First-principles data

HSE06 hybrid DFT run on rhombohedral CaSn₂Bi₂ (R3̄m, rhombohedral) finished: density of states N(E) averaged over approximately E_F ± 0.2 eV = 0.058 states/eV per atom
DFT-LDA run on trigonal V₃S₂Te₄ (P3m1, trigonal), no spin finished: density of states N(E) averaged over approximately E_F ± 0.4 eV = 0.943 states/eV per atom
LC-ωPBE run on CaIrO3-type magnesium metasilicate, at 3 GPa finished: optical absorption threshold at 10 per micron = 13.98 eV, spectral reflectance at 589 nm = 4.536 %, n(589 nm) = 1.541, extinction coefficient at 589 nm = 0.000, n(193 nm) = 1.580, extinction coefficient at 193 nm = 0.000; vs measured: MgSiO3 (clinoenstatite) at ambient pressure: refractive index 1.654 (at 589 nm, single listed index)
r2SCAN meta-GGA run on monoclinic silicon dioxide (P2₁/c, monoclinic), -2.25% biaxial strain in the (100) plane, other dimensions held finished: calculated band gap = 6.5 eV; vs measured: unstrained SiO2 (phase not stated): band gap 9.0 eV (300 K)
r2SCAN meta-GGA run on trigonal Yb₆O₆SeS₂ (P3̄1m, trigonal) finished: a-axis lattice constant = 6.428 angstrom, unit-cell parameter c = 6.541 angstrom, D_calc = 9.063 g/cm³, mean nearest-neighbour (NN) spacing = 2.328 angstrom
DFT (PBEsol) run on cubic ordered Mg₀.₂₅Zn₀.₇₅Te (P4̄3m, cubic) finished: bulk elastic modulus = 45 GPa
vdW-DF2 run on trigonal Ta₂ReS₂Se₄ (P3m1, trigonal) finished: density of states N(E) averaged over approximately E_F ± 0.2 eV = 0.812 states/eV per atom
rev-vdW-DF2 run on hexagonal carbon diselenide (P6₃/mmc, hexagonal) finished: V/N = 16 Å^3/atom
HSE06 hybrid DFT run on tetragonal TiNbSb (P4/nmm, tetragonal) finished: density of states N(E) averaged over approximately E_F ± 0.2 eV = 0.347 states/eV per atom, isotropic shear modulus μ (Hill approximation) = 90.42 GPa, Hill-averaged Young's modulus = 226.8 GPa, energy per atom referenced to the I4mm structure = 20.32 meV atom⁻¹, polycrystalline Poisson's ratio ν (Hill average) = 0.254, v_L (polycrystal) = 5.881 km s⁻¹
DFT (PBEsol) run on monoclinic MnIr₂ (C2/m, monoclinic) (remark: not the ground state; doubtful) finished: density of states N(E) averaged over approximately E_F ± 0.2 eV = 0.934 states/eV per atom, isotropic shear modulus μ (Hill approximation) = 196.3 GPa, Hill-averaged Young's modulus = 499.5 GPa, polycrystalline Poisson's ratio ν (Hill average) = 0.272, v_L (polycrystal) = 5.759 km s⁻¹, polycrystalline shear wave velocity = 3.223 km s⁻¹
HSE06 hybrid DFT run on orthorhombic MnGeO₂ (Cmc2₁, orthorhombic), +2% biaxial strain in the (010) plane, other dimensions held finished: calculated band gap = 2.4 eV
PBEsol+SOC run on tetragonal Sc₄ZrTaCo₆ (I4/mmm, tetragonal) finished: density of states N(E) averaged over approximately E_F ± 0.4 eV = 0.751 states/eV per atom, maximum site-projected spin moment = 0.682 Bohr magnetons, max. abs. orbital moment on a single atom = 0.038 Bohr magnetons
DFT (PBEsol) run on BaSrTi2Sn4O12 (I4mm), -1% biaxial strain in the (001) plane finished: V/N = 13 Å^3/atom
r2SCAN meta-GGA run on TiTaPt2AlCu3 (Pmm2), -3% biaxial strain in the (001) plane finished: longest Al bond length in the first coordination shell = 2.836 angstrom, out-of-plane strain ε_⊥ for the (001) orientation = 4.674 %
r²SCAN+D3(BJ) run on triclinic C₂₀H₁₄F₄O₄ (P1̄, triclinic), at 1 GPa finished: V/N = 9 Å^3/atom; vs measured: C20H14F4O4 (P-1) at ambient pressure: volume 10.56 Å³/atom (203 K, diffraction)
r2SCAN meta-GGA run on tetragonal CaSnS₂ (P4/nmm, tetragonal), started as Pmn21 finished: energy per atom referenced to the P21/m structure = 0.00 meV atom⁻¹
HSE06 hybrid DFT run on trigonal ordered Hg₀.₅Mg₀.₅Te (P3m1, trigonal) (remark: doubtful: it includes the strain energy of another functional's geometry) finished: ΔE_f = -0.6 eV/atom
r²SCAN+rVV10 run on monoclinic Ca₃CoC₄ (C2/m, monoclinic) finished: V/N = 15 Å^3/atom
DFT (PBEsol) run on tetragonal Mo₄CrMn₃ (P4/mmm, tetragonal) finished: net magnetic moment μ = 0.0 μB/atom
DFT-LDA run on orthorhombic zirconium pentatelluride (Cmcm, orthorhombic), -1.5% uniaxial strain along [001] finished: energy difference ΔE with respect to the unstrained lattice = 1.619 meV atom⁻¹, σ_uniaxial (tensile > 0) = -1.108 GPa
DFT (PBEsol) run on orthorhombic Mg₂Pt₄B (Cmmm, orthorhombic), -3% biaxial strain in the (001) plane finished: density of states N(E) averaged over approximately E_F ± 0.2 eV = 0.298 states/eV per atom, energy difference ΔE with respect to the unstrained lattice = 34.19 meV atom⁻¹, average in-plane stress (σ_xx + σ_yy)/2 (tensile > 0) = -13.15 GPa
TM run on tetragonal W₂NbAl₅ (I4/mmm, tetragonal) finished: density of states N(E) averaged over approximately E_F ± 0.2 eV = 0.532 states/eV per atom
r²SCANh run on orthorhombic antimony tritelluride (Fmm2, orthorhombic) finished: calculated E_g^dir = 0.491 eV
DFT-LDA run on RbAgHgS2 (I-4m2) finished: V/N = 23 Å^3/atom